First-principles data

monoclinic ordered Hf0.75Ti0.25O2 (No. 10) (+1% isotropic strain within the (100) plane) was studied in PBE, where its volume equals 12.4 Å3/atom.

Within PBE+U, orthorhombic F7FeGaK2 (No. 74) is found to have a volume of 15.2 Å3/atom.

monoclinic Fe3Ni8Pt (No. 12) was studied in PBE, where its density of states N(E) averaged over approximately EF ± 0.4 eV equals 0.874 states/eV per atom, its spin polarisation near the Fermi level equals -57.08 % and its largest single-site spin moment (m_max) equals 2.905 μ_B.

Within Tersoff (force field), rhombohedral ordered Ge0.7Si0.3 (No. 160) ((0001) in-plane biaxial strain of +3%, no out-of-plane cell relaxation) is found to have a strain energy Es of 24.08 meV atom⁻¹ and an average in-plane stress (tensile positive) of 5.504 GPa.

Within PBEsol, trigonal MnN2Na2 (No. 164) is found to have a magnetic moment of 0.48 μ_B/atom.

Within PET-OMat-S (machine-learned potential), Hf2MoMnAl2 (Amm2) (remark: without LO-TO splitting) is found to have a maximum zone-center phonon frequency (no LO-TO splitting) of 445 cm-1.

Within PBEsol, Ta2O5 (Pmmn) (+1.5% biaxial strain in the (001) plane) is found to have a volume of 14.2 Å3/atom. In experiments on unstrained Ta2O5 (Pmmm), the volume is 12.73 Å³/atom (diffraction).

Within r²SCAN, orthorhombic Ca5Mn4O15Ti (No. 25) is found to have a largest single-site spin moment (m_max) of 2.780 μ_B.

Within SevenNet-0 (machine-learned potential), monoclinic Al3Ga4InN8 (No. 8) (ε_[001] = +1%, uniaxial) is found to have a strain energy Es of 0.878 meV atom⁻¹ and a σ (uniaxial, tension positive) of 2.397 GPa.

tetragonal rutile O2V (ε_[100] = +2%, uniaxial) was studied in PBEsol, where its lattice constant c equals 2.797 Å, its density ρ equals 4.753 g/cm^3, its avg. NN distance rNN equals 1.906 Å, its distance from vanadium to the closest atom in its first coordination shell equals 1.906 Å, its distance from vanadium to the furthest atom in its first coordination sphere equals 1.927 Å and its average lateral strain equals -0.812 %. In experiments on unstrained O2V (C4 (rutile type), P42/mnm), the density is 4.65 g/cm³. In experiments on unstrained O2V (tetragonal VO2(R), P42/mnm), a = 4.554, c = 2.856 Å (above the 68 C transition).

Within rigid-ion Morse (force field), tetragonal O10Sn3Ti2 (No. 113) (remark: without LO-TO splitting) is found to have a maximum zone-center phonon frequency (no LO-TO splitting) of 882 cm-1.

Within PBEsol, cubic O3PbSr (No. 221) is found to have a density ρ of 7.562 g/cm^3, an avg. NN distance rNN of 2.286 Å, an a-axis lattice constant of 4.222 Å and an average distance from the Pb site to its 6 nearest neighbors of 2.111 Å. Experiment gives O3PbSr (orthorhombic distorted perovskite, Pnma) a density of 7.79 g/cm³.